DFT results

compound  space group  case  method  remark  result  experimental value
LiAuCl2  R-3m  gap: HSE06, wavelength: 589, thickness: 500  PBE with spin-orbit coupling, by independent particles and with the shift to HSE06's gap, where absorption reaches 1 per μm  by direct transitions alone, 0.88 eV above the indirect gap  photon energy at which absorption reaches 1 per μm with spin-orbit coupling 4.61 eV  -
AgSeS2  P2/c  -  PBE  -  volume 27.4 Å³ per atom  -
Mo3Zn  Pm-3n  -  r2SCAN  -  shear modulus 104 GPa; Young's modulus 272 GPa  -
Zr3Cr2Ga3  P63/mcm  -  PBEsol  -  volume 16.7 Å³ per atom  -
ZnMnS2  I-42d  -  PBE  -  largest atomic moment 3.90 μB; magnetisation 0.00 T; lead of parallel spins over the best other order -190 meV per magnetic atom  -
LiGaI4  P21/c  -  HSE06+D3  -  net moment 0.00 μB per atom  -
BeB2C2  Cc  -  r2SCAN  -  density 2.31 g/cm³; cohesive energy 6.42 eV/atom  -
hexagonal Mg3BN3  -  -  r2SCAN  -  volume 12.4 Å³ per atom  volume = 12.46 Å³/atom (diffraction)
EuThIr4  F-43m  -  r2SCAN  -  energy of formation -0.77 eV per atom  -
Na2MnSiO4  Pc  -  PBE  -  largest atomic moment 3.89 μB; magnetisation 0.00 T; lead of parallel spins over the best other order -5 meV per magnetic atom  -
PbAl2Te4  Cccm  -  r2SCAN+rVV10  -  volume 32.1 Å³ per atom  -
TiPd2  I4/mmm  -  r2SCAN  -  volume 15.2 Å³ per atom  -
LiMnOCl  C2/m  -  r2SCAN  -  net moment 0.00 μB per atom  -
K3HS2O8  C2/c  -  G0W0@r2SCAN  -  least direct gap by G0W0 from r2SCAN 9.47 eV; excess of the least direct gap over the band gap by G0W0 from r2SCAN 0.00 eV  -
Sc2TiZnN  P4/mmm  -  r2SCAN  -  density 4.60 g/cm³; energy above competing phases 33 meV/atom; cohesive energy 4.83 eV/atom; states at Fermi level 0.43 per eV per atom  -
ThMnH3  P4/mmm  -  r2SCAN  -  largest atomic moment 2.40 μB; magnetisation 0.00 T; size of the spin polarisation at Fermi level 0.0 %; lead of parallel spins over the best other order -17.2 meV per magnetic atom  -
TaSe2  P63/mmc  -  PBE  -  density 7.53 g/cm³; energy above competing phases -69 meV/atom; cohesive energy 5.28 eV/atom; states at Fermi level 0.90 per eV per atom  density = 8.669 g/cm³ (2H)
K2PtP2  Cmcm  -  r2SCAN  -  density 4.21 g/cm³; cohesive energy 3.49 eV/atom  -
CoAlF6  P-1  -  r2SCAN+U  -  calculated band gap 2.32 eV  -
MgThO3  Pnma  -  PBE  -  energy of formation -3.27 eV per atom  -
AgCuF6  P312  -  r2SCAN  -  bulk modulus 75 GPa  -
W2CoNiSi2  C2/m  -  r2SCAN  -  volume 12.1 Å³ per atom  -
Sc(SO4)Cl  C2/c  -  r2SCAN+rVV10  -  net moment 0.00 μB per atom  -
α-ThSiO4  -  -  HSE06  -  calculated least direct gap 7.09 eV; density 6.69 g/cm³; energy above competing phases -16 meV/atom  density = 6.7 g/cm³ (thorite)